Task: estimate the GFN1-xTB (tight binding) result for Ge6PbSi in Amm2, no. 38 (uniaxial strain ∥ [010]: -1.6%).
Answer: volume per atom 26 Å³ per atom

Experimentally, CuTe (Pmmn) has a volume of 22.45 Å³/atom (diffraction).
Task: estimate the rSCAN result for CuTe in Fm-3m, no. 225.
Answer: volume per atom 20 Å³ per atom

Task: estimate the PET-OMat-S (machine-learned potential) result for RuCo4Si10 in I4/mmm (+2% biaxial strain in the (001) plane).
Answer: volume per atom 14 Å³ per atom

Task: estimate the PBEsol result for orthorhombic MgSiN2 in Pna21 (+3% biaxial strain in the (010) plane).
Answer: volume per atom 11 Å³ per atom

When unstrained O3PbTi (I4/m) is measured, the volume is 14.65 Å³/atom (293 K, diffraction).
Q: What does PBEsol give for pre-perovskite O3PbTi in I4/m, no. 87 (+2% equibiaxial strain in (110))?
A: The volume per atom is 15 Å³ per atom.

Q: What does PBEsol give for Hg7Se3Te5Zn in R3m, no. 160?
A: The volume per atom is 32 Å³ per atom.

As measured, unstrained Ca2O4Si (Pnma) has a volume of 13.72 Å³/atom (diffraction).
Q: What does PBEsol give for calcio-olivine (Ca2O4Si) (-1.5% equibiaxial strain in (001))?
A: The volume per atom is 13 Å³ per atom.

Q: What does PBE give for GaSm6V2 in Immm, no. 71?
A: The volume per atom is 27 Å³ per atom.